DFT results

We ran GGA-PBEsol on NiAg (space group R-3m) and found that its V/N is 13.6 Å^3/atom.

We ran GGA-PBE on rock-salt ScAs (remark: doubtful: it includes the strain energy of another functional's geometry) and found that its formation enthalpy is -1.36 eV per atom. Measurements on it find a formation enthalpy of -65.2 kcal/mol (NaCl structure).

We ran PW91 on AuCuSn2 (space group R-3) (-1% biaxial strain in the (0001) plane) and found that its DOS near EF (about ±0.4 eV) is 0.346 states/eV per atom, its strain energy per atom is 1.531 meV/atom and its direction-averaged in-plane stress σip (positive for tension) is -1.162 GPa.

When cubic TaC is calculated with GGA-PBEsol (remark: without LO-TO splitting), the highest-frequency Γ mode without LO–TO splitting is 561 cm^-1.

When In3Ga4N7 (space group R3m) is calculated with GGA-PBEsol, the crystallographic density Dx is 6.530 g/cc, the nearest-neighbor distance averaged over all atoms is 1.990 Å, the unit-cell edge length a is 3.324 Å, the c is 57.53 Å and the N-site bond length averaged over the 4 nearest neighbours is 2.044 Å.

We ran r²SCAN+rVV10 on Sn4C3Ge (space group P3m1) (-0.75% uniaxial strain along [0001]) and found that its DOS near EF (about ±0.2 eV) is 0.182 states/eV per atom.

We ran PBE0@PBE on Pb3CdSe4 (space group C2/m) (+3% biaxial strain in the (100) plane) and found that its calculated band gap Eg is 1.72 eV.

When Bi3InS3Se3 (space group R3m) is calculated with LDA, the V/N is 25.0 Å^3/atom.

When RuRhGa2 (space group Fm-3m) is calculated with LDA, the calculated band gap Eg is 0.00 eV.

When Ti3Co3GeSi2 (space group P-62m) (at 12 GPa) is calculated with GGA-PBEsol, the unit-cell edge length a is 5.864 Å, the c is 3.673 Å, the crystallographic density Dx is 6.820 g/cc, the nearest-neighbor distance averaged over all atoms is 2.352 Å, the shortest Co nearest-neighbour distance is 2.252 Å and the first-shell Co bond distance (max.) is 2.898 Å.

When rhombohedral BaTiO3 (-1.6% uniaxial strain along [0001]) is calculated with rigid-ion Morse (force field) (remark: doubtful), the V/N is 12.7 Å^3/atom. When unstrained BaTiO3 (R3m) is measured, the volume is 12.84 Å³/atom (diffraction).

We ran HSE on NaCuH2O2 (space group C2) and found that its calculated smallest direct gap is 4.361 eV.